Computed values

According to PET-OMat-S (machine-learned potential), Ge4SSeTe2 (Pmm2) has a cell volume per atom of 25 A^3/atom.
According to GGA-PBE, hcp magnesium metal (at 0.5 GPa) has a cell volume per atom of 23 A^3/atom. In the lab, Mg (P63/mmc) at ambient pressure shows a volume of 23.24 Å³/atom (diffraction).
At the GFN1-xTB (tight binding) level, Ga2AlAs3 (Imm2, no. 44) (+2% biaxial strain in the (001) plane) shows a cell volume per atom of 24 A^3/atom.
At the SevenNet-l3i5 (machine-learned potential) level, GaAlO3 (R3, no. 146) shows a cell volume per atom of 10 A^3/atom.
According to rigid-ion Morse (force field), alpha-quartz silicon dioxide (+3% uniaxial strain along [0001]) has a cell volume per atom of 13 A^3/atom. Measurements on unstrained SiO2 (P3221) find a volume of 12.58 Å³/atom (298 K, diffraction).
At the PET-OMAD-S (machine-learned potential) level, ordered NiGe0.5Si0.5 (Pmn2_1, no. 31) (+1% uniaxial strain along [100]) shows a cell volume per atom of 12 A^3/atom.
At the GGA-PBE level, Hf2Ta3NbC6 (Cm) shows a cell volume per atom of 12 A^3/atom.
At the DFT-LDA level, HfNbCN (R3m, no. 160) (-3% uniaxial strain along [1-100]) shows a cell volume per atom of 11 A^3/atom.